At the scalar-relativistic PBE0 level, an isolated pair of neutral Os and Bi atoms (lowest electronic state found, head-on collision, by centre-of-mass energy) (remark: not checked against measurements) shows an apsis of the collision at 300 eV of 1.051 Å, an apsis of the collision at 1000 eV of 0.797 Å and an apsis of the collision at 3000 eV of 0.599 Å.
According to r2SCAN meta-GGA, O vacancy with added S near the amorphous Al2O3/amorphous InGaZn4O7 interface (within non-crystalline Al2O3, 0.2 Å from interface no. 1) (remark: one site in one model; a nearby site is lower; a lower state of another sort isn't counted; not checked against measurements) has a dissociation energy for release of a free S atom, defect charge q = +1 in both initial and final states of 3.52 eV.
According to B3LYP-D4/C-PCM, the intermediate in the aqueous cleavage of the Si-C bond of Si(OH)3-CH=CH2 (a cluster model of a low-k film, as made or after a plasma) by HF2⁻ (3 further explicit waters, etchant at 1 mol/L, associative path; at this point: adduct) has a distance between the central Si and the leaving C of 1.872 Å, a new-bond length d(Si–F) of 1.782 Å and a bond angle between the newly attached and departing groups of 90 °.
According to r2SCAN+rVV10, one Mo atom on free-standing pristine monolayer h-BN, at 6% biaxial tension (at the transition state for passing through) has a distance from the sheet's mid-plane of 0.26 Å, a QTAIM charge of Mo of 1.03 e, a Hirshfeld spin population of Mo, N↑ − N↓ of 0.04 μ_B, a N↑ − N↓ of 0 μ_B, a nearest-neighbour Mo–N distance of 1.95 Å and a nearest-neighbour Mo–B distance of 1.98 Å.
At the ωB97M-V//r2SCAN+rVV10 level, the reaction N-H* + HfI4 → N-HfI3* + HI on a-Si3N4 surface bearing 4.3 NH2 groups and 4.3 NH groups per nm² (1.16 nm² supercell) (remark: r2SCAN+rVV10 missed its lab check on barriers; its edge-sharing tetrahedra may be unusually reactive; one patch of a glass that a learned potential made; the slab has a lower form) shows a transition-state energy relative to the separated reactants of -1.53 eV.
At the r2SCAN meta-GGA level, Pd migration by the vacancy mechanism in Al (Fm-3m) (path: the lowest for long-range travel, on Al's site, paired with a vacancy of Al) (remark: a rival form or path lies close; the same calculation in PBEsol missed its lab check) shows a lowest eigenvalue of the saddle-point elastic dipole tensor relative to the orientation-averaged ground state (positive for lattice expansion) of -1.2 eV, a middle eigenvalue of ΔP = P_saddle − ⟨P_ground state⟩, with ⟨ ⟩ the average over orientations (positive for lattice expansion) of 3.6 eV and a maximum eigenvalue of the elastic dipole difference P_saddle − ⟨P_gs⟩, with ⟨ ⟩ the average over orientations (positive = expansive) of 5.8 eV.
According to LAK + Boltzmann transport with a constant mean free path, A15 V3Sb (Pm-3n, No. 223) (geometry optimized at the r²SCAN level) (remark: the same calculation in r2SCAN missed its lab check) has an effective carrier density derived from the magnitude of the averaged Hall coefficient at 295 K of 0.645 ×10²² cm⁻³ and a Hall mobility per nm of mean free path at 295 K of 2.83 cm²/(V s).
At the r2SCAN meta-GGA level, a Cu_i center in monoclinic hafnium dioxide (total magnetization (μB): 1 for q = 0, 0 for q = -1) (remark: one charge is never the lowest (negative U); the host also self-traps holes; such barriers missed their lab check, and real ones can be far lower) shows a ΔE_b for h⁺ capture (Marcus), initial charge state -1 of 2.46 eV.
At the RPBE+D4 level, self-diffusion in pure bulk copper (remark: the same calculation in r2SCAN missed its lab check) shows an overall diffusion activation energy (migration plus any defect formation) of 2.53 eV.
According to r2SCAN+rVV10//rev-vdW-DF2, dissociation of adsorbed CH2CH into adsorbed CH2C and an adsorbed H atom on Si-terminated MnP-type RhSi(011) (axes b < a < c) (remark: the same calculation in rev-vdW-DF2 missed its lab check) has a forward activation barrier from the adsorbed reactant of 1.34 eV.
At the TASK level, Au2Be (I4/mmm) (remark: not checked against measurements) shows a S_F, summed over both spins of 34.3 Å⁻², an average carrier speed at the Fermi level of 14.3 ×10⁵ m/s and a density of states at the Fermi level of 0.222 states/(eV atom).
At the rev-vdW-DF2 level, an ordered monolayer of the thiol C6H5F9S (R-SH → RS* + H*, R = 1H,1H,2H,2H-perfluorohexyl, H* on a surface anion) on pristine (0001) face of the α polymorph of Al2O3 (packing density 2.04 molecules/nm², 2 per supercell) (remark: this kind of calculation missed its lab check; such changes were mostly too negative) shows a work function change upon coating (vacuum level shift, no band bending) of 0.18 eV.
According to rev-vdW-DF2, *SiBr3 → *SiBr2 + *Br on t-MoSi2(112) (tetragonal phase, Si-terminated) (remark: not checked against measurements) has a ΔE_r (each adsorbed species calculated separately) of -0.42 eV.
According to optB88-vdW//r2SCAN+rVV10, the reaction O-H* + Si(nPr)(OMe)3 → O-Si(nPr)(OMe)2* + MeOH (Si(nPr)(OMe)3 = trimethoxy(propyl)silane) on amorphous SiO2 with 4.1 OH per 100 Å² of surface (1.45 nm² supercell) (remark: r2SCAN+rVV10 missed its lab check on barriers; one patch of a glass that a learned potential made; the slab has a lower form) has a reaction barrier from the adsorbed state of 1.45 eV and a transition-state energy relative to the separated reactants of -0.26 eV.
According to rev-vdW-DF2, the reaction cyclo[CH2CHCHCHCHCH]* → C6H6* + H* on Al-terminated RuAl(100) (remark: not checked against measurements) has a ΔE_r (each adsorbed species calculated separately) of -0.07 eV.
At the PBE0-D3(BJ)//ωB97X-D3(BJ) level, the gas-phase reaction HfCpCl3 + SiF(OH)(OSiH3)2 → Hf(OSiF(OSiH3)2)Cl3 + CpH (second reactant: a molecular model of a silanol beside a fluoride; surface modeled: silica) (remark: not checked against measurements; another of the model's groups binds in the highest saddle, which may lie too low) shows an enthalpic barrier at 298 K from infinitely separated reactants along the singlet reaction path of 45.6 kJ mol⁻¹.
According to r2SCAN+rVV10, the band of the Si-Si stretch of SiH2 bonded to two Si (mixed with the Si-Si stretch of SiH3 bonded to Si; motion of the slab's own bonds; one mode per cell) at the reacting site before the step Si2H5* → SiH* + SiH4(g) (at two bonded surface atoms (Si-Si2H5 and Si-H)) on Si(110) with adsorbed H covering the rest of the surface (cell area 1.3 nm²) (remark: less sure, as it couples to atoms that were held) has a band position (harmonic approximation) of 460 cm^-1.
At the r2SCAN+rVV10 level, the reaction Si-C + HF → Si-F + H-C of one molecule with one Si-C bond in hydrogenated amorphous silicon carbonitride (a-SiCN:H, 21 at.% H, Si46N32C26H28 cell) (one representative 1.91 Å Si–C bond, first shell of attacked Si: 2 N + 2 C, of leaving C: 1 H + 3 Si at 97°, 112° and 127° from the bond, values for the reacted structure) (remark: the glass is a bond-switching model) shows a Bader charge on Si at the site of attack of 2.99 e, a Bader effective charge of the departing C atom of -1.32 e, an atoms-in-molecules (AIM) net charge of the molecule's fluorine of -0.87 e and a net atomic charge of the transferred H from Bader analysis of -0.08 e.
At the DFT-LDA level, Na-substituted wurtzite ZnO, 4.17% on cation sites, with 2.08% of O sites vacant to compensate (zero pressure, one Zn46Na2O47 SQS, single-domain state) (remark: the same calculation in r2SCAN+rVV10 missed its lab check) shows a d33 of 13.2 pm/V, a d31 of -6.5 pm/V, a d15 of -14.8 pm/V and a clamped-film piezoelectric coefficient d33,f along c of 6.22 pm/V.
According to DFT (PBEsol), randomly placed Al vacancies in Al3Sc (Pm-3m) (5.8 per 100 lattice sites, or 8% of the Al sites) has a typical spacing from one scandium atom to the closest other scandium atom of 4.04 Å, a typical interatomic distance from scandium to the closest aluminum atom of 2.85 Å and a typical spacing from one aluminum atom to the closest other aluminum atom of 2.85 Å.
At the PBE0-D3(BJ) level, the gas-phase reaction Zr(NCO)4 → Zr(NCO)3 + NCO shows a Zr-N bond length to the leaving ligand in the reactant of 2.021 Å, a total Mayer-Wiberg bond order to the leaving ligand of 0.88, a relaxed bond stiffness (inverse compliance) of the bond being cleaved of 310 N/m, a Bader charge of the leaving ligand in the reactant of -0.65 e and a vertical bond dissociation energy, electronic energy only of 524 kJ mol⁻¹.
At the PBEsol on HSE06 geometries level, a Ta_i center in 4H-silicon carbide (4H polytype, charge 0, spin 1/2, about C3v symmetry, nucleus: C with 4 Si at 1.86 to 1.88 Å, 3.72 Å from the atom with the most spin, mean of 3 alike) shows an isotropic HFCC for ¹³C of 10.3 MHz, a b(¹³C) (where A∥ = a + 2b) of 0.54 MHz and a Voronoi spin population of the atom of 0.006 electrons.
According to transition-state theory on HSE06-D3(BJ)//r2SCAN+rVV10, aniline adsorbed on amorphous TiO2 with 4.1 OH per 100 Å² of surface (1.46 nm² supercell) (remark: not checked against measurements; one patch of a glass that a learned potential made) has an Arrhenius activation energy for molecular desorption (250 °C) of 1.32 eV, a log10 of the rate constant for non-dissociative desorption in s⁻¹ at 150 °C of 2.2, a log10 of the rate constant for non-dissociative desorption in s⁻¹ at 250 °C of 5.2, a log10 of the rate constant for non-dissociative desorption in s⁻¹ at 350 °C of 7.2 and a log10 of the rate constant for non-dissociative desorption in s⁻¹ at 450 °C of 8.7.
According to rev-vdW-DF2, SiHI3 adsorbed on the Co/Si-terminated CoSi(100) surface (remark: an adsorbate has partly split; some starts fell apart, so it may be short-lived) has a shortest adsorbate-to-substrate I–Co bond distance of 2.54 Å, a minimum Si-Si bond length between adsorbate and surface of 2.48 Å, a d_max(I-Si) within the adsorbate of 2.97 Å and a length of the Si–H bond in the adsorbed state of 1.50 Å.
At the r2SCAN ΔSCF on r2SCAN+rVV10 geometries level, an N atom (bonded to 2 C and Ti; one of 2 alike) of intact adsorbed Ti(NMe2)4 on bare a-InGaZnO4 surface (at a coverage of 0.86/nm²) (remark: not checked against measurements; one small patch, and a learned potential made the glass; at best metastable, as a reacted form is lower) shows a N 1s photoemission binding-energy shift ΔE_b from the N site bonded to 2 C and Ti in an isolated TDMAT molecule of 0.61 eV, an initial-state part of the N 1s shift (relative to N bonded to 2 C and Ti in gaseous Ti(NMe2)4) of 1.65 eV and a final-state (screening) part of the N 1s shift (relative to N bonded to 2 C and Ti in gaseous Ti(NMe2)4) of -1.04 eV.
At the DFT (PBEsol) level, perovskite samarium scandate (remark: this method missed its lab check; 4f levels left out) shows a calculated band gap of 4.4 eV. In experiments on SmScO3 (Pnma), the optical gap is 5.55 eV (from extrapolating the direct absorption edge, at an unstated temperature, by spectroscopic ellipsometry, on a film).
At the r2SCAN meta-GGA level, tetragonal (P42/nmc) Hf0.5Zr0.5O2 with Ga on 18.8% of the cation sites and compensating vacancies on 4.69% of the O sites (stress-free, one quasi-random Hf13Zr13Ga6O61 cell) (remark: the same calculation in r2SCAN+rVV10 missed its lab check; the tetragonal cell is distorted, and is tetragonal only on average) shows a mean static relative permittivity at constant strain of 25.3, a smallest principal component of the clamped static dielectric tensor of 19.0, an intermediate principal component of the static permittivity tensor (clamped) of 26.5 and a highest principal static k value at fixed strain of 30.6.
At the r2SCAN meta-GGA level, O interstitial in amorphous In-Zn-O (In:Zn = 5:1) (charge 0, as a peroxide ion, with O bonded to Zn at 1.98 Å, Zn at 2.05 Å, In at 2.22 Å, and O bonded to Zn at 2.01 Å, In at 2.42 Å, In at 2.44 Å) (remark: a learned potential made the glass) shows a length of the O-O bond of 1.472 Å, a highest harmonic frequency from a partial Hessian of the defect atoms only of 877 cm^-1 and a Bader charge averaged over those O atoms of -0.71 e.
According to rev-vdW-DF2, solid Ga(dmae)2Cl (molecular crystal, space group Pna21, 4 formula units per primitive cell, an ordered model of a disordered crystal) has a ρ_calc of 1.542 g cm⁻³, a smallest lattice constant of 9.285 Å, an intermediate lattice parameter of 10.631 Å, a greatest of the three unit-cell edge lengths of 12.285 Å and a lowest zone-center optical phonon frequency of 25 cm^-1.
At the LAK on r2SCAN geometries level, a Ga atom (bonded to 4 O at 1.79 to 1.93 Å) in amorphous In-Ga-Zn oxide (In:Ga:Zn = 1:3:2) (defect-free, quenched sample 3) (remark: such values missed their lab check; a learned potential made the glass) shows a gallium-71 quadrupolar coupling C_Q of -22.0 MHz.
According to harmonic transition-state theory on rev-vdW-DF2, AlH(CH3)2_ad → AlH(CH3)_ad + CH3_ad on CuAl2(001) (θ phase, Al-terminated, 2.2 preadsorbed acac/nm²) (1.83 nm² cell, acac: acetylacetonate) (remark: this method missed its lab check on clean surfaces' barriers; the surface itself rearranges; the layer rearranges into a lower form than its reference; the layer has a lower arrangement that the search missed; counts from the reactant's rearranged layer) has a log10 of the forward rate constant in s⁻¹ at 200 °C of 12.4, a log10 of the forward rate constant in s⁻¹ at 300 °C of 12.5 and a log10 of the forward rate constant in s⁻¹ at 400 °C of 12.5.
According to r2SCAN+rVV10, a shorted capacitor of wurtzite GaN (0001) between Mo(110) electrodes (8 cation planes thick, bcc Mo strained to fit the film, abrupt single-domain model) (remark: not checked against measurements) has a mid-film strain along the film normal, referenced to bulk with identical in-plane lattice constants of -0.1 % and a mean bulk cation–anion polar displacement along the out-of-plane direction of 0.64 Å.